formula & space group & method & volume [Å³ per atom] & lab value \\
\hline
GeLiNdO4 & Pbcn & r2SCAN & 11.8 & volume = 11.72 Å³/atom (diffraction) \\
Cd2Hg5 & C2/m & r²SCAN+rVV10 & 23.5 & - \\
AgPrSb2 & P4/nmm & r²SCAN+rVV10 & 25.8 & - \\
BaSrLuBiO6 & Pc & r²SCAN+rVV10 & 14.9 & - \\